Calculated properties

## LaN (Fm-3m), on the lattice of HoN
WC results
D(E) averaged from about 0.2 eV below to about 0.2 eV above EF: 0.371 states/eV per atom
mean Fermi velocity ⟨vF⟩: 6.142 10⁵ m/s

## CaMg4Co (Cmmm)
DFT-PBE results
net magnetization: 0.1 Bohr magnetons per atom

## W3Mn3B (Fd-3m)
DFT-PBE results
net magnetization: 0.3 Bohr magnetons per atom

## chalcopyrite CuGaTe2 (I-42d), +1.6% biaxial strain in the (001) plane, other dimensions held
DFT-PBE results
minimum optical phonon frequency ω_min at the Γ point (imaginary modes negative): 57.58 cm-1

## fcc W
DFT (LDA) results
D(E) averaged from about 0.2 eV below to about 0.2 eV above EF: 1.214 states/eV per atom
mean Fermi velocity ⟨vF⟩: 4.921 10⁵ m/s

## delta-NbN
DFT-PBEsol results
length of lattice vector a: 4.371 Å
density: 8.501 g/cm3
nearest-neighbor distance averaged over all atoms: 2.186 Å
observed: a = 4.39 Å (δ, cubic), density = 8.4 g/cm³ (NaCl type)

## PbSiC2 (P3m1), P3m1 order with 25% unlike pairs
DFT-PBE results
average volume per atom: 14 Å³/atom

## zincblende Si0.5Ge0.5
DFT-r2SCAN results
total-energy difference E − E_R-3m: 5.13 meV atom⁻¹

## AgGaTe2 (C2/m), on the lattice of AuGaTe2
DFT-r2SCAN results
nearest-neighbor distance averaged over all atoms: 2.877 Å
average Ag-site bond length (6 nearest neighbors): 2.929 Å

## PdSe2 (Pa-3)
r2SCAN+rVV10 results
average volume per atom: 20 Å³/atom
observed: PdSe2 (Pbca): volume = 21.20 Å³/atom (diffraction)

## FeNiB8 (C2/m)
PET-OMat-S (machine-learned potential) results
formation energy from the elements: 0.0 eV per atom

## δ-WN (P-6m2)
DFT-PBEsol results
longitudinal wave velocity of the polycrystalline aggregate: 6.272 km/s
transverse elastic wave velocity in the polycrystal: 3.295 km/s
Debye temperature ΘD from the average sound velocity: 508.2 K

## YGaO3 (P63/mmc)
HSE06@PBE results
computed band-gap energy: 4.3 eV

## TaWS4, sheet, on the lattice of TaWSe4
DFT-PBE results
electron work function: 5.9 eV

## InGaAl4N6 (P3m1), +1.6% biaxial strain in the (11-20) plane
DFT-PBEsol results
conduction-band effective mass: 0.28 m_0

## ordered Ta1.5Nb1.5CN2 (Pm)
DFT-PBEsol results
computed band-gap energy: 0.0 eV

## Sr2PbSnO6 (Fm-3m)
DFT-r2SCAN results
formation energy from the elements: -2.2 eV per atom

## ScMn2O5 (Cmcm)
PBE+U results
length of lattice vector a: 3.973 Å
b lattice parameter: 9.834 Å
length of lattice vector c: 9.857 Å

## rhombohedral CsGeCl3 (R3m), +0.75% biaxial strain in the (0001) plane
SevenNet-l3i5 (machine-learned potential) results
strain energy per atom: 0.208 meV atom⁻¹
mean in-plane stress σ∥ (positive = tensile): 0.127 GPa

## SnP2 (P21/m)
DFT (LDA) results
average volume per atom: 21 Å³/atom

## ordered Ga0.25Al0.75As0.25Sb0.75 (Cm)
DFT-PBE results
conduction-band effective mass: 0.05 m_0

## ordered In0.5Ga0.25Al0.25P (Cm), -3% biaxial strain in the (001) plane, other dimensions held
DFT-r2SCAN results
remark: without LO-TO splitting
ω_max(Γ): 469 cm-1

## TiCu (P4/nmm), -3% biaxial strain in the (001) plane
EAM (force field) results
remark: without LO-TO splitting
ω_max(Γ): 279 cm-1

## MnS (I-4m2), -2.25% biaxial strain in the (001) plane
DFT-PBE results
average volume per atom: 20 Å³/atom
observed: unstrained MnS (F-43m): volume = 21.95 Å³/atom (diffraction)

## Ge6S5Se (P2/m)
DFT-PBEsol results
average volume per atom: 19 Å³/atom

## Nb5Pt3Si8 (Pm)
DFT-PBEsol results
average volume per atom: 15 Å³/atom

## CoPdNi2Ge4 (Pm), -3.6% biaxial strain in the (001) plane, other dimensions held
PET-OMat-S (machine-learned potential) results
strain energy per atom: 40.97 meV atom⁻¹
mean in-plane stress σ∥ (positive = tensile): -14.03 GPa

## Ga3As2Sb (P2/m), on the lattice of In3As2Sb
DFT-PBEsol results
D(E) averaged from about 0.4 eV below to about 0.4 eV above EF: 0.484 states/eV per atom

## CuAsO2 (Immm), at 4 GPa
DFT-PBE results
average volume per atom: 15 Å³/atom

## BiInSb2Te6, sheet
DFT-PBEsol results
length of lattice vector a: 4.259 Å
b lattice parameter: 7.343 Å
nearest-neighbor distance averaged over all atoms: 2.976 Å
thickness d from the bottommost to the topmost atom: 7.340 Å
shortest Bi–neighbor distance in the first coordination shell: 2.977 Å
maximum first-shell bond length around bismuth: 3.224 Å

## NdIrAuSi3 (P-6m2)
DFT-PBEsol results
D(E) averaged from about 0.2 eV below to about 0.2 eV above EF: 2.707 states/eV per atom
electron spin polarization in an energy window around EF: 85.31 %
largest atomic spin magnetic moment: 3.266 μ_B

## TaNb5C6 (P-6)
DFT-r2SCAN results
average volume per atom: 12 Å³/atom